* layered hexagonal AlN alloyed with In (16.7% of the cation sublattice), flat layers imposed, in-plane cell vectors of the wurtzite phase's (0001) plane scaled by +1% biaxial strain, one special quasi-random Al40In8N48 cell: r2SCAN+rVV10 (remark: not checked against measurements) cell parameter a 3.204 Å, lattice constant c 4.584 Å
* Pca2₁ HfO2 with 12.5% Ce on the cation sites, (001) film, equibiaxial strain +2%, one SQS realization, cell contents Hf28Ce4O64: r2SCAN+rVV10 (remark: not checked against measurements) cell parameter a 5.378 Å, b 5.174 Å, lattice constant c 5.043 Å
* gallium-doped AlN, rocksalt phase, doping level 66.7% of cation sites, fully relaxed, single Ga32Al16N48 SQS: LDA cell parameter a 4.130 Å
* ytterbium-doped wurtzite AlN (33.3% of cation sites), fully relaxed, single Al32Yb16N48 SQS: HSE06 (remark: not checked against measurements) cell parameter a 3.330 Å, lattice constant c 5.127 Å
* zinc blende AlN doped with 41.7% Gd on the cation sites, fully relaxed, single Al28Gd20N48 SQS: r2SCAN (remark: not checked against measurements) cell parameter a 4.751 Å
* cation-deficient rocksalt GaN with 18.8% Ti and 6.25% compensating vacancies on the cation sublattice, fully relaxed, single Ga36Ti9N48 SQS: r2SCAN+rVV10 (remark: not checked against measurements) cell parameter a 4.220 Å
* anatase TiO2:Mg,Ta (2 Mg and 4 Ta at Ti sites, 12-formula-unit cell), space group P-1, lowest-energy configuration sampled, fully relaxed at zero pressure, a ≤ b in the parent anatase frame: PBEsol (remark: not checked against measurements) lattice parameter along the a axis 3.820 Å, lattice constant b 3.821 Å, lattice parameter c 9.833 Å, V/Z 35.88 Å³, maximum absolute deviation of the lattice angles α, β, γ from 90° 0.1 deg
* Pca2_1 Hf0.5Zr0.5O2:(La,Ge) with 12.5% La and 6.25% Ge on the cation sublattice and 3.12% charge-compensating V_O on the O sublattice, fully relaxed, single Hf13Zr13La4Ge2O62 SQS: r2SCAN (remark: not checked against measurements) cell parameter a 5.296 Å, b 5.143 Å, lattice constant c 5.167 Å
* hcp lead: PBEsol (remark: the lattice has imaginary phonons at 295 K in one or more functionals) unit-cell edge length a 3.467 Å, lattice parameter c 5.7391 Å [experiment: a = 3.48, c = 5.59 Å (diffraction)]
* Zn-Ti codoped zincblende AlN with 12.5% and 12.5% of the cations replaced, respectively, fully relaxed, single Al36Zn6Ti6N48 SQS: r2SCAN (remark: not checked against measurements) cell parameter a 4.424 Å
* layered hexagonal GaN alloyed with B (4.17% of the cation sublattice), flat layers imposed, in-plane cell vectors of the wurtzite phase's (0001) plane scaled by +1% biaxial strain, one special quasi-random Ga46B2N48 cell: PBEsol (remark: not checked against measurements) cell parameter a 3.187 Å, lattice constant c 5.060 Å
* perovskite phase of CaHfO3, P21/c phase, (111) film, biaxial strain of -2%, a ≤ b ≤ c in pseudocubic notation: LDA (remark: not checked against measurements) lattice parameter along the a axis 3.881 Å, lattice constant b 3.932 Å, lattice parameter c 3.932 Å, V/Z 59.94 Å³, average cation–anion–cation bond angle between linked octahedra 144.3 deg, maximum absolute deviation of the lattice angles α, β, γ from 90° 2.1 deg
* Pca2_1 Hf0.5Zr0.5O2:(Ga,Sc) with 3.12% Ga and 3.12% Sc on the cation sublattice and 1.56% charge-compensating V_O on the O sublattice, fully relaxed, single Hf15Zr15GaScO63 SQS: PBEsol (remark: not checked against measurements) cell parameter a 5.231 Å, b 5.028 Å, lattice constant c 5.059 Å
* indium-doped wurtzite AlN (8.33% of cation sites), (0001) film, equibiaxial strain +3%, one SQS realization, cell contents Al44In4N48: LDA (remark: not checked against measurements) cell parameter a 3.215 Å, lattice constant c 4.908 Å
* zinc blende AlN doped with 33.3% Ga on the cation sites, fully relaxed, single Al32Ga16N48 SQS: r2SCAN cell parameter a 4.413 Å
* Al2RhLi (space group Fm-3m): RPBE unit-cell edge length a 6.078 Å [experiment: a = 5.977 Å (diffraction)]
* thiospinel Ir2CuS4: r2SCAN unit-cell edge length a 9.855 Å [experiment: a = 9.85 Å (cubic spinel, 300 K, powder XRD)]
* Cu3Au-type Ir3Nb: RPBE unit-cell edge length a 3.938 Å [experiment: a = 3.893 Å (diffraction)]
* A15 PtMo3 (space group Pm-3n): r2SCAN (remark: the lattice has imaginary phonons at 295 K in one or more functionals) unit-cell edge length a 4.985 Å [experiment: a = 4.989 Å (A15)]
* wurtzite GaN with Nd on 4.17% of the cation sites, stress-free, one quasi-random Ga46Nd2N48 cell: r2SCAN (remark: not checked against measurements) cell parameter a 3.215 Å, lattice constant c 5.223 Å
* sphalerite-type Al0.67Sc0.33N with 6.25% Zn occupancy of the cation sites and a compensating vacancy fraction of 2.08% on the N sites, fully relaxed, single Al29Sc16Zn3N47 SQS: LDA (remark: not checked against measurements) cell parameter a 4.504 Å
* Pca2₁ ZrO2 with 6.25% Ti on the cation sites, (001) film, equibiaxial strain -1%, one SQS realization, cell contents Zr30Ti2O64: r2SCAN (remark: not checked against measurements) cell parameter a 5.235 Å, b 5.002 Å, lattice constant c 5.110 Å
* gallium-doped Al0.75Sc0.25N, rocksalt phase, doping level 25% of cation sites, fully relaxed, single Al24Sc12Ga12N48 SQS: r2SCAN+rVV10 cell parameter a 4.211 Å
* Sr4Ti3O10 member of the Ruddlesden-Popper homologous series, (001) film clamped to the lattice of SrMoO3, space group Aea2, the ideal Ruddlesden-Popper cell's axes a ≤ b: LDA (remark: not checked against measurements) lattice parameter along the a axis 3.919 Å, lattice constant b 3.919 Å, lattice parameter c 27.390 Å, V/Z 210.34 Å³, average cation–anion–cation bond angle between linked octahedra 172.7 deg